Simulation summary

Task: estimate the GGA-PBEsol result for Cu3Sn [P-6m2, #187].
Answer: cell volume per atom 15.1 Å³/atom
As measured, Cu3Sn (Cmcm) has a volume of 14.27 Å³/atom (293 K, diffraction).

Task: estimate the GGA-PBEsol result for CsNaF2 [R-3m, #166] (+1.5% biaxial strain in the (0001) plane) (remark: doubtful).
Answer: mh* (harmonic average over directions) 2.858 m_e

Q: What does r²SCAN give for Ta3WN4 [Imm2, #44]?
A: The length of lattice vector a is 2.930 Å, the unit-cell parameter b is 11.51 Å, the length of lattice vector c is 5.058 Å, the density is 15.24 g/cm3, the mean NN distance is 2.212 Å and the minimum first-shell distance around Ta is 2.206 Å.

Task: estimate the GGA-PBE result for Co2NiSi6 [P-3m1, #164].
Answer: N(E) within ~0.2 eV of EF 0.230 states/eV per atom

Q: What does HSE06@PBE give for a free-standing 2D crystal of gallium(II) selenide (GaSe)?
A: The IP is 6.30 eV.

Q: What does r²SCAN give for Rb3NbO8 [I-42m] (-1.5% biaxial strain in the (100) plane)?
A: The electron effective mass is 2.28 m_e.

Task: estimate the GGA-PBE result for Ba3P4 [Fdd2, #43].
Answer: formation enthalpy -1.09 eV/atom

Task: estimate the HSE result for yttrium indium oxide (YInO3) [R32, #155] (on the lattice of YScO3).
Answer: calculated Eg (direct) 4.575 eV